Simulation summary

orthorhombic YAlO$_{3}$, (001)-plane biaxial strain: +1% by DFT-PBEsol → atomic volume 10.3 Å³/atom; vs measured: unstrained YAlO3 (P63/mmc): volume = 12.34 Å³/atom (diffraction)
Mg$_{2}$NiGaO$_{6}$ [R3, rhombohedral], (0001)-plane biaxial strain: -0.5% by DFT-PBEsol → atomic volume 9.5 Å³/atom
CaPdPtGe$_{2}$ [I$\bar{4}$m2, tetragonal] by AM05 → atomic volume 18.4 Å³/atom
Nb2RuPd3Si4 [P-4m2], at 15 GPa by DFT-PBEsol → atomic volume 14.1 Å³/atom